Computed values

## W3Mo5 (C2), -1.2% biaxial strain in the (001) plane
r²SCAN results
volume per atom: 16 Å^3/atom

## pyrochlore Mn2Y2O7
GGA-PBEsol results
lattice constant a: 9.856 Å
density: 5.546 g/cm^3
average nearest-neighbor distance: 1.967 Å
minimum first-shell distance around O: 1.905 Å
d_max from O to its first coordination shell: 2.134 Å
lab value: a = 9.902 Å (pyrochlore, 300 K, powder diffraction)

## CuNiRu (P3m1)
GGA-PBE results
calculated band-gap energy: 0.0 eV

## ordered GaTe0.5Se0.5 (P-3m1), under biaxial strain of +2.4% in the (0001) plane
PBE+D3(BJ) results
lattice constant a: 4.028 Å
lattice parameter c: 32.02 Å
density: 5.109 g/cm^3
average nearest-neighbor distance: 2.533 Å
minimum first-shell distance around Te: 2.663 Å
d_max from Te to its first coordination shell: 2.666 Å

## ordered Hf0.5Zr0.5Se2, 2D form, uniaxially strained by +3% along a shortest lattice vector, transverse dimensions unchanged
LDA results
calculated minimum direct band gap: 0.401 eV

## hexagonal cadmium telluride
r²SCAN results
volume per atom: 35 Å^3/atom
lab value: CdTe (F-43m): volume = 34.01 Å³/atom (diffraction)

## CoNi2GeAl2 (P4mm), ε_[110] = -1.2%, uniaxial
GGA-PBE results
magnetization M: 0.1 μ_B/atom

## Ti2Pt2S7Se (Cm)
GGA-PBEsol results
remark: doubtful: the gap is so narrow that the bands may be inverted
CBM effective mass: 0.38 m_0

## SnWSe4 (P3m1)
r²SCAN results
remark: doubtful: it includes the strain energy of another functional's geometry
formation energy per atom: -0.3 eV per atom

## NbTaLi2O6 (R3)
GGA-PBEsol results
hole effective mass mh* harmonically averaged over directions: 2.086 m_0

## Ba2Pd4PAs3 (P4mm), +2% biaxial strain in the (110) plane
GGA-PBE results
electronic DOS in a window of about ±0.2 eV centered on the Fermi energy: 0.421 states/eV per atom
average in-plane stress (tensile positive): 1.109 GPa

## NbTaLiNaO6 (R3), (0001)-plane biaxial strain: +1.5%, cell clamped out of plane
GGA-PBEsol results
hole effective mass mh* harmonically averaged over directions: 2.621 m_0
ΔE vs. the undeformed cell: 3.202 meV per atom
average in-plane stress (tensile positive): 3.352 GPa

## Ni6WTa (P-6m2), (0001)-plane biaxial strain: -2.4%, cell clamped out of plane
PET-OMat-S (machine-learned potential) results
ΔE vs. the undeformed cell: 27.02 meV per atom
average in-plane stress (tensile positive): -15.96 GPa

## ordered Sc0.5Ga0.5N (C2/m), (001)-plane biaxial strain: +3%, cell clamped out of plane
PET-MAD-S 1.6 (machine-learned potential) results
ΔE vs. the undeformed cell: 28.66 meV per atom
average in-plane stress (tensile positive): 13.53 GPa

## CuAuBi2S4 (Pm), under biaxial strain of +0.75% in the (001) plane
GGA-PBEsol results
d_max from Bi to its first coordination shell: 3.403 Å
εzz (z normal to the (001) plane): -0.837 %

## NbHf5N6 (C2/m)
GGA-PBEsol results
lattice constant a: 9.998 Å
b lattice parameter: 4.474 Å
lattice parameter c: 6.332 Å
density: 13.22 g/cm^3
average nearest-neighbor distance: 2.216 Å
conventional unit cell angle β: 108.5 deg